First-principles data

HSE06 gives Ag2SiP2 [Ibam] a calculated minimum direct band gap of 1.00 eV.

HSE06 predicts that CaHN [R3m] has a calculated minimum direct band gap of 3.97 eV.

HSE06 gives B2BaGeO6 [R-3] a calculated minimum direct band gap of 6.40 eV.

HSE06 gives Mg5N3O3Ta [Cm] a calculated minimum direct band gap of 2.21 eV and a calculated band gap with SOC of 2.13 eV.

HSE06 gives AgIn3K2Se6 [C2/c] a calculated minimum direct band gap of 2.10 eV.

HSE06 gives NaAuBr2 [Pmmn] a calculated minimum direct band gap of 4.14 eV, a volumetric mass density of 4.96 g/cm3 and an E_hull (compound itself excluded from the hull) of 42 meV per atom.

HSE06 gives BeLi6O4 [P4_2/nmc] a calculated minimum direct band gap of 7.15 eV.

r2SCAN+rVV10 gives AgCeCl6Rb2 [Fm-3m] a calculated minimum direct band gap of 1.03 eV.

HSE06 predicts that ordered Sr1.25Ca0.75Si [Pm] has a calculated minimum direct band gap of 0.83 eV.

r2SCAN gives KNbO3 [Amm2] a calculated minimum direct band gap of 3.40 eV.

HSE06 predicts that Ag2BaS4Ti [I-42m] has a calculated minimum direct band gap of 1.37 eV.

HSE06 gives Pb2PoSe [R-3m] a calculated minimum direct band gap of 0.68 eV.

r2SCAN+D4 predicts that C3Cl2Lu2 [P-3m1] has a calculated minimum direct band gap of 2.37 eV.

HSE06 gives CdGeLi2Se4 [Pmn2_1] a calculated minimum direct band gap of 2.48 eV. In experiments on CdGeLi2Se4 (Pna21), the band gap is 2.5 eV (powder, diffuse reflectance).

r2SCAN gives Ca3PdO4 [C2/m] a calculated minimum direct band gap of 1.58 eV.

r2SCAN gives NbOI2 [C2] a calculated minimum direct band gap of 1.17 eV.